First-principles data

Calculations on rhombohedral VNb₃N₄ (R3̄m, no. 166) (external pressure of 16 GPa) with PET-MAD-S 1.6 (machine-learned potential) yield an average volume per atom of 9.7 Å³/atom.
With GFN1-xTB (tight binding), we obtain for trigonal SnSi₅ (P3m1, no. 156) ((0001) plane strained biaxially by -1%) a lowest Γ-point phonon frequency excluding acoustic modes (imaginary reported as negative) of 50.33 cm^-1.
Calculations on hexagonal CaPt₂Al₉ (P6/mmm, no. 191) ((0001) plane strained biaxially by -1%) with MACE-MPA-0 (machine-learned potential) yield an average volume per atom of 18.7 Å³/atom.
Calculations on trigonal TiCoNiSi₆ (P3m1, no. 156) (+1% [11̄00] uniaxial strain) with SevenNet-0 (machine-learned potential) yield a strain energy per atom of 0.384 meV/atom and a uniaxial stress (tension positive) of 0.863 GPa.
With DFT (PBEsol), we obtain for Ba2TiVS6 (P-3m1) (+2.25% biaxial strain in the (0001) plane) an a of 6.811 Å, a c lattice constant of 5.533 Å, a ρ of 4.226 g/cm³, a mean nearest-neighbor separation of 2.572 Å, a smallest first-neighbour distance of barium of 3.357 Å and a maximum first-shell bond length around barium of 3.449 Å.
With DFT (PBEsol), we obtain for rhombohedral Zn₂LaSbO₆ (R3̄, no. 148) (remark: without LO-TO splitting) a highest phonon wavenumber at q = 0 (without LO–TO splitting) of 660 cm^-1.
Calculations on RbVNiO6 (Imma) with r2SCAN meta-GGA (remark: doubtful: it includes the strain energy of another functional's geometry) yield a formation energy of -1.35 eV atom⁻¹.
Calculations on 1T-tin disulfide ((0001) plane strained biaxially by +1.6%) with PBEsol+D3 yield an effective mass of electrons of 0.35 m₀.
With DFT (PBE), we obtain for monoclinic Sn₆SSe₂Te₃ (C2/m, no. 12) a formation energy of -0.35 eV atom⁻¹.
Calculations on Ni4Cu3Sn7 (P3m1) with DFT (PBEsol) yield an average DOS within approximately ±0.4 eV of the Fermi level of 0.748 states/eV per atom, a spin polarization near the Fermi level of -5.65 % and a maximum local spin moment of 0.118 μB.
Calculations on M'-dysprosium tantalate (-1% [010] uniaxial strain) with SCAN (remark: not the ground state) yield a calculated bandgap energy of 1.35 eV.
Calculations on tetragonal PbCaHf₂O₆ (P4/mmm, no. 123) with DFT (PBE) yield a ρ of 8.274 g/cm³, a mean nearest-neighbor separation of 2.231 Å, an a of 5.836 Å, a c lattice constant of 4.126 Å and a mean Pb-site bond distance (CN = 12) of 2.939 Å.
Calculations on cubic platinum silicide (P2₁3, no. 198) with DFT (PBE) yield an average volume per atom of 15.3 Å³/atom. Experimentally, PtSi (Pnma) has a volume of 14.79 Å³/atom (diffraction).
With rSCAN, we obtain for tetragonal TaAl (P4/mmm, no. 123) (under uniaxial strain of +2% in the [001] direction, other dimensions fixed) (remark: doubtful) an average DOS within approximately ±0.2 eV of the Fermi level of 0.358 states/eV per atom.
Calculations on trigonal KCaCrF₆ (P321, no. 150) with PBE+U yield an a of 9.688 Å and a c lattice constant of 5.330 Å.
With MACE-MPA-0 (machine-learned potential), we obtain for T2-Mo₅B₂Si (+2.4% (001) biaxial strain, out-of-plane dimension fixed) a strain energy per atom of 31.25 meV/atom and an average in-plane normal stress (+ tensile, − compressive) of 15.00 GPa.